Calculated properties

r²SCAN+D3(BJ) gives a two-dimensional structure of In2TeSe [R3m] (2 monolayers) (remark: doubtful) an ionization energy of 5.8 eV.
GGA-PBEsol predicts that the hexagonal zinc selenide (10-10) surface (thickness t = 7.0 Å) has an ionization energy of 5.8 eV. Experiment gives ZnSe (F-43m) an ionisation energy of 6.7 eV (approximate).
PW91 gives the FeCoPd2 (110) surface [Pmmm] (thickness t = 8.8 Å) a N(E) within ~0.2 eV of EF of 0.958 states/eV per atom, a spin polarization near the Fermi level of -73.30 % and a largest atomic spin magnetic moment of 3.212 μ_B.
GGA-PBE predicts that a (110) surface slab of TiO2 (titanium dioxide) (~10 Å thick, outermost O replaced by Se) has a magnetic moment per atom of 0.0 Bohr magnetons per atom.
HSE gives a two-dimensional structure of HfSnS3Se (remark: doubtful: it includes the strain energy of another functional's geometry) a mixing energy relative to isostructural Sn2S3Se and Hf2S3Se sheets of 56.04 meV/atom.
GGA-PBEsol predicts that Sc6MgCdC2 [Fm-3m] (remark: doubtful) has a N(E) within ~0.4 eV of EF of 0.972 states/eV per atom.
PBE+D3(BJ) gives VSnSSe3 [Cm] a mean layer spacing of 5.659 Å.
GGA-PBE gives neutral Li in an interstitial position (Li_i) in Al3BN4 [P-42m] (+2.4% biaxial strain in the (001) plane, 32-atom supercell) a total spin moment per cell of 0.990 μ_B and a largest atomic spin magnetic moment of 0.094 μ_B.
rSCAN gives a (110) surface slab of LiZnN (lithium zinc nitride) (approximately 10 Å thick) an ionization energy of 3.9 eV.
GGA-PBEsol gives the Ga5P2As3 (100) surface [Imm2] (thickness t = 3.9 Å) a CBM depth below vacuum of 3.7 eV.
PET-MAD-S 1.6 (machine-learned potential) gives a (110) slab of AlAs (aluminum arsenide) (thickness t = 4.1 Å) a surface energy γ of 0.7 J m⁻².
MS2 predicts that WMoIrCoCu4 [Amm2] (remark: doubtful: it includes the strain energy of another functional's geometry) has a mixing enthalpy with respect to Amm2 WMoIrCo5 and Amm2 WMoIrCu5 of 54.06 meV/atom.
HSE06@PBE gives the (11-20) surface of LaYO3 [P3m1] (5.7 Å film) a calculated band gap of 3.8 eV.
r²SCAN gives a B-for-C substitution (BC) (site 3 of 3) in Hf3Nb2C5 [C2/m] (1-in-15 replacement) a N(E) within ~0.4 eV of EF of 0.258 states/eV per atom.
GGA-PBEsol predicts that a neutral Cu interstitial in KBiS2 [R-3m] (28-atom cell, from the pure elements) has a formation enthalpy of 1.6 eV.
GGA-PBEsol gives an As-for-Si substitution (AsSi) (site 1 of 2) in Ge2Si [P3m1] (+4.5% equibiaxial strain in (0001) ∥ cubic {111}, replacing 1 in every 8) a unit-cell parameter a of 4.138 Å, a c lattice constant of 9.478 Å, a mean distance between the dopant and its 4 nearest neighbours of 2.560 Å and an atomic volume change ΔΩ/Ω0 of -0.208 %.
GGA-PBEsol predicts that NaAu2CdGe2 [Imm2] has a compression modulus of 72 GPa.
GGA-PBE gives the MoAg (010) surface [P21/m] (thickness t = 10.2 Å) an E_vac − EF of 4.5 eV.
r²SCAN predicts that the (100) surface of Ni2TlS2 [I4/mmm] (7.4 Å film) has a calculated band gap of 0.0 eV. Experimentally, bulk Ni2TlS2 (ThCr2Si2-type tetragonal, I4/mmm) has a band gap of 0 eV (metallic, no gap).
LDA gives the GeSi2N4 (010) surface [P21/m] (thickness t = 4.5 Å) an ionization energy of 6.1 eV.
LAK gives a neutral Al vacancy in Na3AlP2 [C2/c] (24-atom cell) a total spin moment per cell of 3 μ_B and a largest atomic spin magnetic moment of 0.296 μ_B.
LDA gives the ScTlS2 (11-20) surface [P63/mmc] (thickness t = 3.7 Å) an ionization energy of 6.0 eV.
optB88-vdW predicts that TiCu [P-6m2] has a N(E) within ~0.4 eV of EF of 1.083 states/eV per atom.
GGA-PBE gives a neutral Cl monovacancy (VCl) (site 2 of 4) in KAuCl4 (potassium tetrachloroaurate) [P21/c] (vs. pure elements, 24 atoms/cell) a formation enthalpy of 1.4 eV.